We ran PBEsol on Pd2InSn (space group P4/mmm) (remark: doubtful) and found that its average DOS within approximately ±0.2 eV of the Fermi level is 0.320 states/eV per atom. We ran LDA on Mn3FeSi4 (space group R3) (under +4.5% shear between [0001] and [11-20]) and found that its average DOS within approximately ±0.2 eV of the Fermi level is 1.007 states/eV per atom, its strain-induced change in total energy is 9.501 meV per atom and its shearing stress is 6.275 GPa. When MoCrC2 (space group P63/mmc) ((0001)-plane biaxial strain: -1%) is calculated with PBEsol (remark: doubtful: the average over energy may be far from the value at the Fermi level itself, and can even change the other way), the average DOS within approximately ±0.2 eV of the Fermi level is 0.308 states/eV per atom. We ran PW91 on hexagonal Ni2In (space group P63/mmc) (remark: doubtful) and found that its average DOS within approximately ±0.2 eV of the Fermi level is 0.661 states/eV per atom. We ran PBE on alpha-NiS (space group P63/mmc) (+2% biaxial strain in the (0001) plane) and found that its average DOS within approximately ±0.2 eV of the Fermi level is 0.661 states/eV per atom and its average Fermi velocity is 3.598 10⁵ m/s. When LiRhAl2 (space group Fm-3m) is calculated with r2SCAN, the average DOS within approximately ±0.2 eV of the Fermi level is 0.351 states/eV per atom and the average Fermi velocity is 8.508 10⁵ m/s. We ran PBEsol on Ta2GeTe (space group Imm2) (+3% biaxial strain in the (010) plane) and found that its average DOS within approximately ±0.2 eV of the Fermi level is 0.246 states/eV per atom, its average Fermi velocity is 3.940 10⁵ m/s, its strain-induced change in total energy is 22.88 meV per atom and its average in-plane normal stress (+ tensile, − compressive) is 6.394 GPa. When fcc Pm is calculated with PBE, the average DOS within approximately ±0.2 eV of the Fermi level is 1.384 states/eV per atom, the average Fermi velocity is 4.376 10⁵ m/s, the modulus of rigidity (Hill average) is 22.01 GPa, the aggregate Young's modulus Y (VRH) is 55.08 GPa, the c11 is 54.87 GPa and the c12 is 27.94 GPa. When NiSi2 (space group Fm-3m) is calculated with PBEsol, the average DOS within approximately ±0.2 eV of the Fermi level is 0.293 states/eV per atom and the average Fermi velocity is 6.608 10⁵ m/s. We ran PBEsol on Ta3WHfC5 (space group Imm2) and found that its average DOS within approximately ±0.2 eV of the Fermi level is 0.329 states/eV per atom. We ran PBEsol on CaF2-type PtAl2 ((001)-plane biaxial strain: -1%) and found that its average DOS within approximately ±0.2 eV of the Fermi level is 0.391 states/eV per atom, its average Fermi velocity is 9.854 10⁵ m/s, its strain-induced change in total energy is 1.584 meV per atom and its average in-plane normal stress (+ tensile, − compressive) is -1.443 GPa. When TiMoN (space group I-4m2) ([001] axis strained by +2%, remaining dimensions unchanged) is calculated with RPBE, the average DOS within approximately ±0.2 eV of the Fermi level is 0.625 states/eV per atom. We ran LDA on Hf2CTa (space group Imm2) and found that its average DOS within approximately ±0.2 eV of the Fermi level is 0.783 states/eV per atom and its average Fermi velocity is 2.794 10⁵ m/s. When ordered Ge0.2Sn0.8C (space group R3m) is calculated with r²SCAN+rVV10, the average DOS within approximately ±0.2 eV of the Fermi level is 0.185 states/eV per atom. When TaRu2Al (space group P4/mmm) (+5.4% shear strain between [100] and [001]) is calculated with PBEsol, the average DOS within approximately ±0.2 eV of the Fermi level is 0.251 states/eV per atom and the average Fermi velocity is 4.362 10⁵ m/s. When LiMnBi2 (space group P4/nmm) is calculated with PBE (remark: not the ground state), the average DOS within approximately ±0.2 eV of the Fermi level is 0.659 states/eV per atom, the electron spin polarization in an energy window around EF is -21.53 % and the maximum local spin moment is 3.794 Bohr magnetons. We ran PBEsol on Ta2W2CN3 (space group Imm2) (under uniaxial strain of -1.2% in the [100] direction) and found that its average DOS within approximately ±0.2 eV of the Fermi level is 0.267 states/eV per atom, its strain-induced change in total energy is 3.002 meV per atom and its uniaxial stress (tension positive) is -7.498 GPa. We ran revPBE on L10 CoPd and found that its average DOS within approximately ±0.2 eV of the Fermi level is 1.181 states/eV per atom, its average Fermi velocity is 3.245 10⁵ m/s, its electron spin polarization in an energy window around EF is -76.17 % and its maximum local spin moment is 1.942 Bohr magnetons. In the lab, CoPd (alloy, Fm-3m) shows an ordered moment of 2 μB (for Co, neutron diffuse scattering). We ran PBEsol on cubic Cu2Te and found that its average DOS within approximately ±0.2 eV of the Fermi level is 0.057 states/eV per atom. When Bi2O2Te (space group I4/mmm) is calculated with PBEsol, the average DOS within approximately ±0.2 eV of the Fermi level is 0.046 states/eV per atom, the modulus of rigidity (Hill average) is 38.35 GPa, the aggregate Young's modulus Y (VRH) is 99.32 GPa, the c11 is 146.8 GPa, the c12 is 74.69 GPa and the c13 is 50.08 GPa. When omega-phase Ti ((11-20)-plane biaxial strain: +0.8%) is calculated with LDA, the average DOS within approximately ±0.2 eV of the Fermi level is 0.980 states/eV per atom, the strain-induced change in total energy is 1.479 meV per atom and the average in-plane normal stress (+ tensile, − compressive) is 1.860 GPa. When MnFeCo2 (space group P4mm) (under uniaxial strain of +1% in the [100] direction) is calculated with PBEsol (remark: doubtful), the average DOS within approximately ±0.2 eV of the Fermi level is 1.474 states/eV per atom, the average Fermi velocity is 2.591 10⁵ m/s, the electron spin polarization in an energy window around EF is -16.83 %, the maximum local spin moment is 1.634 Bohr magnetons, the strain-induced change in total energy is 0.901 meV per atom and the uniaxial stress (tension positive) is 2.919 GPa. When Ta5AlSiC3 (space group R3m) is calculated with r2SCAN, the average DOS within approximately ±0.2 eV of the Fermi level is 0.335 states/eV per atom. We ran LDA on NbTi3Si4 (space group Pmmm) and found that its average DOS within approximately ±0.2 eV of the Fermi level is 0.580 states/eV per atom. We ran r2SCAN on ErCoAuB2 (space group I-4m2) and found that its average DOS within approximately ±0.2 eV of the Fermi level is 0.469 states/eV per atom, its electron spin polarization in an energy window around EF is 8.27 % and its maximum local spin moment is 2.911 Bohr magnetons. When Hf2NbMoN4 (space group P-6m2) ((0001)-plane biaxial strain: +1%) is calculated with PBEsol, the average DOS within approximately ±0.2 eV of the Fermi level is 0.446 states/eV per atom, the strain-induced change in total energy is 3.912 meV per atom and the average in-plane normal stress (+ tensile, − compressive) is 5.841 GPa. When ordered Sn0.5Si0.5 (space group Pmma) is calculated with PBEsol, the average DOS within approximately ±0.2 eV of the Fermi level is 0.152 states/eV per atom. When β-LiAl (space group Fd-3m) (at 8 GPa) is calculated with MS2, the average DOS within approximately ±0.2 eV of the Fermi level is 0.083 states/eV per atom. When body-centered cubic Na is calculated with PBEsol, the average DOS within approximately ±0.2 eV of the Fermi level is 0.458 states/eV per atom, the average Fermi velocity is 10.71 10⁵ m/s, the modulus of rigidity (Hill average) is 2.73 GPa, the aggregate Young's modulus Y (VRH) is 7.32 GPa, the c11 is 8.65 GPa and the c12 is 7.30 GPa. In the lab, Na (Im-3m) shows a shear modulus of 2.53 GPa (bcc, 298 K), a Young's modulus of 6.8 GPa (bcc), a C11 of 7.3 GPa (cubic, single crystal, 298 K, adiabatic) and a C12 of 6.33 GPa (bcc). When NiAs-type SnCu is calculated with LAK, the average DOS within approximately ±0.2 eV of the Fermi level is 0.285 states/eV per atom and the average Fermi velocity is 11.84 10⁵ m/s. We ran LDA on ScSb (space group Fm-3m) (at the lattice parameters of ScSe) and found that its average DOS within approximately ±0.2 eV of the Fermi level is 0.176 states/eV per atom, its average Fermi velocity is 7.963 10⁵ m/s, its modulus of rigidity (Hill average) is 58.92 GPa, its aggregate Young's modulus Y (VRH) is 158.8 GPa, its c11 is 426.6 GPa and its c12 is 46.40 GPa. We ran r²SCAN+rVV10 on Sr2FeNbO6 (space group P4/mmm) (on the lattice of Ba2FeNbO6) and found that its average DOS within approximately ±0.2 eV of the Fermi level is 0.142 states/eV per atom, its electron spin polarization in an energy window around EF is -57.39 % and its maximum local spin moment is 4.028 Bohr magnetons.